Calculated properties

We ran G₀W₀@HSE06 on tetragonal Ba₄(Se₂)(SeH)₂F₄ (I4/mmm, #139) and found that its least direct gap by G0W0 from HSE06 is 4.00 eV and its excess of the least direct gap over the band gap by G0W0 from HSE06 is 0.00 eV.
When triclinic K₉(CN₂)₄(N₃) (P1, #1) (start: HSE06) is calculated with G₀W₀@HSE06, the least direct gap by G0W0 from HSE06 is 6.08 eV and the excess of the least direct gap over the band gap by G0W0 from HSE06 is 0.01 eV.
We ran G₀W₀@HSE06 on rhombohedral CsKH₂ (R3̄m, #166) (start: HSE06) and found that its least direct gap by G0W0 from HSE06 is 5.38 eV and its excess of the least direct gap over the band gap by G0W0 from HSE06 is 0.08 eV.
When orthorhombic CaO₂ (Pnma, #62) (start: HSE06) is calculated with G₀W₀@HSE06, the least direct gap by G0W0 from HSE06 is 6.77 eV and the excess of the least direct gap over the band gap by G0W0 from HSE06 is 0.35 eV.
We ran G₀W₀@HSE06 on rhombohedral Rb₂Sn₂O₃ (R3̄m, #166) and found that its least direct gap by G0W0 from HSE06 is 2.64 eV and its excess of the least direct gap over the band gap by G0W0 from HSE06 is 0.00 eV.
We ran G₀W₀@HSE06 on inverse perovskite K₃AuO (start: HSE06) and found that its least direct gap by G0W0 from HSE06 is 2.23 eV and its excess of the least direct gap over the band gap by G0W0 from HSE06 is 0.06 eV.
We ran G₀W₀@HSE06 on NaLiS (P4/nmm) and found that its least direct gap by G0W0 from HSE06 is 5.48 eV and its excess of the least direct gap over the band gap by G0W0 from HSE06 is 0.00 eV.
We ran G₀W₀@HSE06 on cubic LiScPb (F4̄3m, #216) (start: HSE06) and found that its least direct gap by G0W0 from HSE06 is 1.52 eV and its excess of the least direct gap over the band gap by G0W0 from HSE06 is 0.37 eV.
We ran G₀W₀@HSE06 on tetragonal CsSrBi (P4/nmm, #129) (start: HSE06) and found that its least direct gap by G0W0 from HSE06 is 2.00 eV and its excess of the least direct gap over the band gap by G0W0 from HSE06 is 0.06 eV.
We ran G₀W₀@HSE06 on trigonal Cs₃Bi₂Cl₉ (start: HSE06) and found that its least direct gap by G0W0 from HSE06 is 5.34 eV and its excess of the least direct gap over the band gap by G0W0 from HSE06 is 0.00 eV. In the lab, Cs3Bi2Cl9 (Pnma) shows a smallest direct gap of 4.42 eV (295 K, continuum onset).
We ran G₀W₀@HSE06 on Rb2O2 (Cmce) (start: HSE06) and found that its least direct gap by G0W0 from HSE06 is 5.20 eV and its excess of the least direct gap over the band gap by G0W0 from HSE06 is 0.00 eV.
When orthorhombic KBa₂LaS₄ (Cmmm, #65) (start: HSE06) is calculated with G₀W₀@HSE06, the least direct gap by G0W0 from HSE06 is 4.14 eV and the excess of the least direct gap over the band gap by G0W0 from HSE06 is 0.00 eV.